DFT results

Q: What does r2SCAN give for AlGeRe (No. 107) (at T = 300 K)?
A: The median free path (heat carriers) is 58 nm, the median speed (heat carriers) is 3.0 km/s and the median lifetime (heat carriers) is 19 ps.

Q: What does r2SCAN+SOC give for holes in BBaLiS₃ (No. 14)?
A: The Seebeck coefficient at 900 K (doping 1e+18 per cm³) is 688 μV/K, the Seebeck coefficient at 900 K (doping 1e+19 per cm³) is 490 μV/K, the Seebeck coefficient at 900 K (doping 1e+20 per cm³) is 293 μV/K and the Seebeck coefficient at 900 K (doping 1e+21 per cm³) is 110 μV/K.

Task: estimate the r2SCAN+U result for MnO₈Ta₂Zn₂ (No. 15) (at T = 300 K).
Answer: cubic forces at classical thermal displacements percent of harmonic 15, four phonon percent of heat carrying phonons scattering 7 and tunnelling percent of conductivity 12

Task: estimate the r2SCAN and r2SCAN+rVV10 result for AlAsS₄ (No. 23) (remark: signs depend on the cell's orientation).
Answer: Pockels coefficient (r41) -2.99 pm/V, Pockels coefficient (r52) -2.42 pm/V and Pockels coefficient (r63) -2.32 pm/V

Task: estimate the r2SCAN result for SrTaO₂N (strontium tantalum oxynitride) (No. 9) (at T = 300 K).
Answer: lattice thermal conductivity 4.5 W/(m K), isotopically pure lattice thermal conductivity 4.5 W/(m K), lattice thermal conductivity in 100 nm grains 3.8 W/(m K), lattice thermal diffusivity 1.8 mm²/s, isochoric heat capacity 2.51 MJ/(m³ K) and heat capacity weighted anharmonic linewidth percent of frequency 2.5

Task: estimate the r2SCAN result for SbO(AsO4) (C2/c) (at 600 K).
Answer: frequency below which heat is carried (50%) 63 cm-1 and frequency below which heat is carried (90%) 194 cm-1

Q: What does r2SCAN give for BeK₂O₂ (No. 14)?
A: The rms displacement at 298 K (K, a) is 0.141 Å, the rms displacement at 298 K (K, b) is 0.142 Å, the rms displacement at 298 K (K, c) is 0.138 Å, the rms displacement at 298 K (Be, a) is 0.120 Å, the rms displacement at 298 K (Be, b) is 0.119 Å and the rms displacement at 298 K (Be, c) is 0.112 Å.

Task: estimate the r2SCAN result for ordered Mg₀.₅Cd₀.₅S (No. 115).
Answer: formation energy -1.2 eV/atom

Q: What does r2SCAN give for LaOS (No. 64) (remark: without LO-TO splitting)?
A: The highest zone-center phonon is 503 cm-1.
In experiments on it, the highest zone-centre phonon is 498 cm⁻¹ (powder, Raman).

Q: What does r2SCAN give for FeS₅Th₂ (No. 15) (at T = 300 K)?
A: The median free path (heat carriers) is 31 nm, the median speed (heat carriers) is 2.2 km/s and the median lifetime (heat carriers) is 11 ps.

Task: estimate the r2SCAN+U result for Cr₄FeMgO₈ (No. 8) (at T = 300 K).
Answer: lattice thermal conductivity within one 100 nm grain (a) 9.1 W/(m K), lattice thermal conductivity within one 100 nm grain (b) 9.5 W/(m K) and lattice thermal conductivity within one 100 nm grain (c) 9.5 W/(m K)

Q: What does r2SCAN+SOC give for holes in BaS₄SrTi (No. 11)?
A: The Seebeck coefficient at 900 K (doping 1e+18 per cm³) is 741 μV/K, the Seebeck coefficient at 900 K (doping 1e+19 per cm³) is 542 μV/K, the Seebeck coefficient at 900 K (doping 1e+20 per cm³) is 344 μV/K and the Seebeck coefficient at 900 K (doping 1e+21 per cm³) is 147 μV/K.